Mn₄N (Pm-3m) was studied in DFT (PBEsol) (remark: doubtful), where its magnetization M equals 0.31 μB per atom. When it is measured, the saturation moment per atom is 0.228 μB (powder, 77 K, Faraday balance).

Within r2SCAN meta-GGA, L12 Pd3Fe (Pm-3m) is found to have a magnetization M of 1.12 μB per atom. In the lab, it shows a saturation moment per atom of 1.1 μB (Cu3Au type, polycrystal, atomically ordered, extrapolated to 0 K, magnetisation).

Mn₂FeNi (P4mm) (uniaxial strain ε = +4.5% along [100]) was studied in revPBE (remark: doubtful), where its magnetization M equals 0.65 μB per atom.

Within DFT (PBEsol), CoAg2Cu2 (R3m) (+1.5% biaxial strain in the (0001) plane) is found to have a magnetization M of 0.32 μB per atom.

Within DFT (PBE), MnFeSe₂ (P-3m1) (uniaxial strain ε = -1.6% along [0001]) is found to have a magnetization M of 1.25 μB per atom.

Within DFT (PBEsol), Ir₆AgNi (P-6m2) is found to have a magnetization M of 0.26 μB per atom.

Rb₂Mn₃PdO₆ (R3m) was studied in PBE+U, where its magnetization M equals 1.08 μB per atom.

Within DFT (PBE), EuCaMn₄P₄ (P2/m) (-1.6% equibiaxial strain in (001)) is found to have a magnetization M of 1.44 μB per atom.

Within DFT (PBE), Sr2ZrRuO6 (I4/m) is found to have a magnetization M of 0.20 μB per atom.

Within LAK, GdScO₃ (Pnma) is found to have a magnetization M of 1.40 μB per atom.

Within DFT (PBEsol), Cu2GeSiO6 (R3) is found to have a magnetization M of 0.20 μB per atom.

Within DFT (PBE), La₂MnAlO₆ (P4/mmm) is found to have a magnetization M of 0.34 μB per atom.